Computed values

ordered Sn2HgS1.5Te1.5 in Pm, No. 6 (at a pressure of 2 GPa) was studied in PBEsol, where its cell volume per atom equals 27.5 Å³/atom.
NiIn4Ag in P4/mmm, No. 123 ((001) biaxial strain, ε = +1.5%) was studied in PBEsol, where its cell volume per atom equals 20.4 Å³/atom.
Within r2SCAN, LaY2O4 in Cmcm, No. 63 ((001) biaxial strain, ε = -0.75%) is found to have a cell volume per atom of 14.7 Å³/atom.
Within HSE06+D3, carbon diselenide in P42/mnm, No. 136 is found to have a cell volume per atom of 35.4 Å³/atom.
Within PBEsol, SrCuF4 in I41/a, No. 88 is found to have a cell volume per atom of 14.3 Å³/atom. Measurements on SrCuF4 (I4/mcm) find a volume of 14.16 Å³/atom (diffraction).
Within WC, GaAl3N3As in P3m1, No. 156 is found to have a cell volume per atom of 13.3 Å³/atom.
Nb4W2CoPt in R-3m was studied in r2SCAN, where its cell volume per atom equals 16.3 Å³/atom.
MnCo2InN in P4/mmm, No. 123 (-0.8% uniaxial strain parallel to [001]) was studied in r2SCAN (remark: doubtful), where its cell volume per atom equals 11.8 Å³/atom.
LaGeNbO6 in P-31c, No. 163 was studied in SevenNet-l3i5 (machine-learned potential), where its cell volume per atom equals 13.6 Å³/atom.
Within PBEsol, InScGe2O7 in C2/m, No. 12 is found to have a cell volume per atom of 12.7 Å³/atom.
Within PET-OMat-S (machine-learned potential), Th3P4-type trihafnium tetranitride (+2.4% uniaxial strain parallel to [111]) is found to have a cell volume per atom of 10.9 Å³/atom. When unstrained Hf3N4 (I-43d) is measured, the volume is 10.75 Å³/atom (diffraction).
Within vdW-DF-cx, YBiTe in P4/nmm, No. 129 is found to have a cell volume per atom of 29.2 Å³/atom.
Within r2SCAN+D3(BJ), C6H2F4O2 in P21/c, No. 14 (at a pressure of 3 GPa) is found to have a cell volume per atom of 9.0 Å³/atom.
W2Co3Al in P4/mmm, No. 123 was studied in PET-OMat-S (machine-learned potential), where its cell volume per atom equals 12.6 Å³/atom.
ordered Hf0.25Zr0.75P in P-6m2, No. 187 was studied in PBEsol, where its cell volume per atom equals 18.0 Å³/atom.
Within PET-OMat-S (machine-learned potential), Ni5GeSi in P4/mmm, No. 123 ((110) biaxial strain, ε = -1%) is found to have a cell volume per atom of 11.7 Å³/atom.
Within rVV10, HfTi2SnS8 in P3m1, No. 156 (at a pressure of 1 GPa) is found to have a cell volume per atom of 21.1 Å³/atom.
NbAl3 in Pm-3m was studied in PBEsol, where its cell volume per atom equals 15.6 Å³/atom.
Within MACE-MPA-0 (machine-learned potential), SrCaPdNiAs4 in P1, No. 1 is found to have a cell volume per atom of 20.7 Å³/atom.
Within r2SCAN, RbCdInI4Br2 in C2 (+1.5% biaxial strain in the (001) plane) is found to have a cell volume per atom of 42.9 Å³/atom.
WSn2S4Se2 in P-1 (C2/m order) was studied in r2SCAN+rVV10, where its cell volume per atom equals 22.9 Å³/atom.
Within PET-OMat-S+D3(BJ) (machine-learned potential), AlBrI2 in P-1, No. 2 is found to have a cell volume per atom of 38.5 Å³/atom.
Within HSE06, Ni2AgSn in Ama2, No. 40 (at a pressure of 4 GPa) is found to have a cell volume per atom of 14.2 Å³/atom.
Within Stillinger-Weber (force field), ordered Cd0.5Zn0.5Se0.25Te0.75 in P-4m2, No. 115 is found to have a cell volume per atom of 29.5 Å³/atom.